Simulation summary

Compound; Space group; Case; Theory; Remark; Result; experiment
orthorhombic BaCdSb2 (401) surface; Pnma, orthorhombic; -; r²SCAN+rVV10; -; surface energy 0.59 J/m²; -
CaMnP2O7; P-1; -; r²SCAN+U; -; formation energy -2.78 eV per atom; -
beta-SnSe; Cmcm; -; QSGW; -; theoretical band gap 0.80 eV; SnSe (Pnma): band gap 0.91 eV (300 K, optical absorption edge)
monoclinic Ho3CO2 (100) surface; C2/c, monoclinic; -; DFT-r2SCAN; -; surface energy 1.50 J/m²; -
Cu2CdSn3S8; R-3m; -; DFT-r2SCAN; -; magnetic moment 0.00 μB per atom; -
orthorhombic CsGdMgS3; Cmcm, orthorhombic; -; PBEsol ΔSCF, scaled to measurement; -; estimated energy of Ce³⁺'s lowest 4f-5d absorption 2.92 eV; -
Sc3TiNi4; P4/mmm; (111) surface, no spin; DFT-r2SCAN; -; surface energy 1.62 J/m²; -
TiMo2C2; C2/c; (11-1) surface; r²SCAN+rVV10; -; surface energy 2.72 J/m²; -
cubic Pb7MgTi8O24; Pm-3m, cubic; -; DFT-HSE06; -; volume 11.9 Å³ per atom; -
tetragonal Ta5As4; I4/m, tetragonal; -; r²SCAN+rVV10; -; formation energy -0.61 eV per atom; -
cubic In16BiAs15; I-43m, cubic; -; r²SCAN+rVV10, Reuss's bound at 300 K; -; Reuss bulk modulus at 300 K by r2SCAN 56.9 GPa; -
Mg2HgS3; Cc; -; r²SCAN+rVV10; -; magnetic moment 0.00 μB per atom; -
rhombohedral Mg8FeAl15O32; R-3m, rhombohedral; -; DFT-HSE06; -; theoretical band gap 4.07 eV; -
cubic CsGaO2 (110) surface; Fd-3m, cubic; -; DFT-r2SCAN; -; surface energy 0.75 J/m²; -
rhombohedral Ag3BiTe3; R-3, rhombohedral; -; derived from a search for surface states (r²SCAN+rVV10); "may differ on a face or cut of like energy; a narrow gap among heavy atoms, without spin-orbit coupling"; share of the crystal's semilocal gap that the face keeps 95 %; -
tetragonal CaLa2Te4 (211) surface; I-42d, tetragonal; -; r²SCAN+rVV10; perhaps lowered by a distortion; surface energy 0.64 J/m²; -
KTiIO6; P312; (10-12) surface; DFT-r2SCAN; -; surface energy 0.54 J/m²; -
Ag24FeSb7O32; P1; -; DFT-HSE06; -; theoretical band gap 1.18 eV; -
tetragonal ordered Ba0.75Sr0.25TiO3; I4mm, tetragonal; -; DFT-r2SCAN; -; formation energy -3.41 eV per atom; -
tetragonal AgCd2AlSe4; I-42m, tetragonal; -; DFT-HSE06; -; "theoretical least direct gap 1.83 eV; theoretical band gap with spin-orbit coupling 1.76 eV"; -
CuSi; Immm; -; DFT-r2SCAN; -; magnetic moment 0.00 μB per atom; -
monoclinic ordered Hf0.8Ti0.2N; C2/m, monoclinic; -; DFT-r2SCAN; -; volume 11.2 Å³ per atom; -
ZrTa3Ge4; Pm-3m; no spin; DFT-r2SCAN; -; theoretical band gap 0.00 eV; -
trigonal ZrNb2Fe9; P3m1, trigonal; -; DFT-r2SCAN; -; "largest atomic moment 3.16 μB; magnetisation 1.45 T; size of the spin polarisation at Fermi level 30 %; lead of parallel spins over the best other order 4 meV per magnetic atom"; -
cubic MgRuSn2; Fm-3m, cubic; -; DFT-r2SCAN; -; formation energy 0.09 eV per atom; -
CaTaO2N; Pnma; (010) surface; DFT-r2SCAN; -; ionization energy 4.41 eV; -
2H-BaNiO3; P63/mmc, hexagonal; -; r²SCAN+U; -; "elongation of the equilibrium shape 2.43; flatness of the equilibrium shape 1; share of the equilibrium shape on its main form of face 71 %; mean surface energy of the equilibrium shape 0.89 J/m²; formation energy of a 5 nm particle -1.771 eV per atom; sphericity of the equilibrium shape 0.849"; -
tetragonal LaZnGa3; I4mm, tetragonal; -; DFT-r2SCAN; -; magnetic moment 0.00 μB per atom; -
ScNi4Si; Cmmm; interstitial H; DFT-r2SCAN; -; "binding energy of one added H atom 0.11 eV; volume that one added H atom takes up 2.7 Å³; change of the cell's net moment with one H atom added 0.00 μB"; -
triclinic K8Ag8Bi7InCl40 (130) surface; P-1, triclinic; -; DFT-r2SCAN; perhaps lowered by a distortion; surface energy 0.12 J/m²; -
K3PdHg2; Immm; -; DFT-r2SCAN; -; volume 36.8 Å³ per atom; -
cubic Pd21Pb2P6; Fm-3m, cubic; -; OFR2; -; "density 10.75 g/cm³; states at Fermi level 0.22 per eV per atom"; -